Sc₂Se₃(010) surface (Pnma, #62), 7.6 Å film by HSE06 => ionization potential (IP) 6.70 eV
AlGaN₂(100) surface (P4̄m2, #115), 11.0 Å film by PBE => ionization potential (IP) 5.55 eV
BiSbTe₃ (P2/m, #10), 2D sheet, 2 layers by PBE+D3(BJ) => ionization potential (IP) 4.79 eV
MoS2, sheet, under +1.2% of biaxial strain in its plane by HSE06 => ionization potential (IP) 6.37 eV
CdSb-type AsZn(001) surface, 3.8 Å film by HSE06@PBE => ionization potential (IP) 5.07 eV
HgSeTeZn(112̄0) surface (R3m, #160), 6.4 Å film by HSE06 => ionization potential (IP) 5.77 eV
stibnite (S₃Sb₂), 2D sheet, 1 layer by LDA => ionization potential (IP) 5.56 eV
rock-salt PbSe(110) surface (Fm3̄m, #225), 11.0 Å film by SCAN => ionization potential (IP) 4.66 eV
GaAl4As5 (Imm2), (100) surface, 8.1 Å film by PBE => ionization potential (IP) 5.28 eV
O₄Pb₃Sn (Pm, #6), 2D sheet, 1 layer by PBE+D3(BJ) (remark: doubtful) => ionization potential (IP) 4.92 eV
AgLaOS(100) surface (P4/nmm, #129), 8.2 Å film by PBE => ionization potential (IP) 4.09 eV
HfS₆Zr₂(112̄0) surface (P3̄m1, #164), 4.7 Å film by PBE => ionization potential (IP) 4.89 eV
BrO₃Rb(112̄0) surface (R3m, #160), 9.2 Å film by PBEsol => ionization potential (IP) 6.67 eV
AlCu₂InO₄(112̄0) surface (P3̄m1, #164), 7.8 Å film by LDA => ionization potential (IP) 4.98 eV
SSeW (P3̄m1, #164), 2D sheet, 1 layer by LDA (remark: doubtful) => ionization potential (IP) 5.25 eV
TeZn(110) surface, 8.6 Å film by PBEsol => ionization potential (IP) 5.17 eV; vs experiment: ionisation energy 5.76 eV ((110) face)
HgMgSeTe(112̄0) surface (P3m1, #156), 6.7 Å film by revTPSS => ionization potential (IP) 5.71 eV
BN (F-43m), (110) surface, 12.7 Å film by vdW-DF-cx => ionization potential (IP) 6.79 eV
2H-GaP(101̄0) surface, 10.0 Å film by PBE+D3(BJ) => ionization potential (IP) 5.19 eV; vs experiment: GaP (F-43m): ionisation energy 5.86 eV
Bi5SbTe9 (Cm), sheet, 1 layer by PBE+D3(BJ) => ionization potential (IP) 5.26 eV
wurtzite ZnSe (P63mc), (10-10) surface, 10.3 Å film by PBE+D3(BJ) => ionization potential (IP) 5.71 eV; vs experiment: ZnSe (F-43m): ionisation energy 6.82 eV (vacuum-cleaved surface)
sellaite (F₂Mg), (001) surface, 4.6 Å film by revTPSS => ionization potential (IP) 7.60 eV
In2Ga2As3Sb (R3m), (11-20) surface, 4.2 Å film by PBEsol => ionization potential (IP) 5.10 eV
2H-AgAlO₂(112̄0) surface, 5.8 Å film by HSE06@PBE => ionization potential (IP) 6.33 eV
rock-salt PbS(001) surface, 8.8 Å film by PBEsol => ionization potential (IP) 4.42 eV; vs experiment: PbS (Fm-3m): ionisation energy 5 eV (photoemission threshold)
Cd₂Cl₆Zn (C2/m, #12), 2D sheet, 1 layer by PBE+D3(BJ) => ionization potential (IP) 7.91 eV
C₆Si₅Sn(101̄0) surface (P31m, #157), 14.3 Å film by LDA => ionization potential (IP) 5.94 eV
ZrTiO4 (Pmma), (100) surface, 3.9 Å film by PBE => ionization potential (IP) 6.94 eV
WSeTe, Bi substituting for W in a sheet, 1 in 12 by WC => ionization potential (IP) 4.85 eV
HgMgS₃Zn(112̄0) surface (P3m1, #156), 4.0 Å film by PBEsol => ionization potential (IP) 6.35 eV
CsCu₂O₄Rb(010) surface (Amm2, #38), 12.7 Å film by rSCAN => ionization potential (IP) 3.91 eV
AlB₂N₃(100) surface (I4̄m2, #119), 6.8 Å film by WC => ionization potential (IP) 5.44 eV